{"compound": "BeZnS2", "space_group": "P3m1, No. 156", "system": "uniaxially strained by +2% along [0001]", "method": "GGA-PBEsol", "electron band mass [m0]": 0.48}
{"compound": "wurtzite zinc oxide", "space_group": "P63mc, No. 186", "system": "under an applied pressure of 6 GPa", "method": "GGA-PBE", "electron band mass [m0]": 0.14, "expt.": "ZnO (P63mc) at ambient pressure: electron mass 0.3 m_e"}
{"compound": "CaMg2As2", "space_group": "P-3m1, No. 164", "method": "GGA-PBE", "electron band mass [m0]": 0.37}
{"compound": "K4ZnAs2", "space_group": "R-3m, No. 166", "system": "under an applied pressure of 0.5 GPa", "method": "GGA-PBEsol", "electron band mass [m0]": 0.24}
{"compound": "YGaN2", "space_group": "P-4m2", "system": "+0.75% biaxial strain in the (110) plane", "method": "LAK", "electron band mass [m0]": 0.24}
{"compound": "zinc-blende GaP", "space_group": "F-43m", "method": "GGA-PBEsol", "electron band mass [m0]": 0.30, "expt.": "electron mass 0.25 m_e (n-type, cyclotron mass, B along [100], pulsed-field cyclotron resonance)"}
{"compound": "3C-SiC", "space_group": "F-43m", "system": "+1% uniaxial strain along [001]", "method": "mBJ", "electron band mass [m0]": 0.32, "expt.": "unstrained SiC (zincblende, F-43m): electron mass 0.31 m_e"}
{"compound": "Zn2STe", "space_group": "P-4m2", "system": "+3.6% biaxial strain in the (001) plane, other dimensions held", "method": "GGA-PBEsol", "electron band mass [m0]": 0.10}
{"compound": "AlBAs2", "space_group": "P-4m2, No. 115", "system": "+2% biaxial strain in (001), no Poisson relaxation", "method": "WC", "remark": "doubtful", "electron band mass [m0]": 0.21}
{"compound": "AgScS2", "space_group": "R-3m, No. 166", "method": "GGA-PBEsol", "remark": "doubtful", "electron band mass [m0]": 1.53}
{"compound": "thiogallate-type cadmium aluminum selenide", "method": "GGA-PBEsol", "electron band mass [m0]": 0.18}
{"compound": "w-boron nitride", "system": "(11-20)-plane biaxial strain: +0.8%", "method": "GFN1-xTB (tight binding)", "electron band mass [m0]": 1.45}
{"compound": "lutetium niobate (LuNbO4)", "space_group": "I41/amd, No. 141", "method": "r²SCAN", "electron band mass [m0]": 1.02}
{"compound": "bismuth oxyselenide (Bi2O2Se)", "space_group": "I4/mmm, No. 139", "system": "(001)-plane biaxial strain: +1.5%", "method": "PBE+D4", "electron band mass [m0]": 0.15, "expt.": "unstrained Bi2O2Se (I4/mmm): electron mass 0.13 m_e (in the basal plane, Shubnikov-de Haas oscillations)"}
{"compound": "defect chalcopyrite HgAl2Te4", "method": "GGA-PBE", "electron band mass [m0]": 0.14}
{"compound": "B1 magnesium sulfide", "method": "revTPSS", "electron band mass [m0]": 0.35}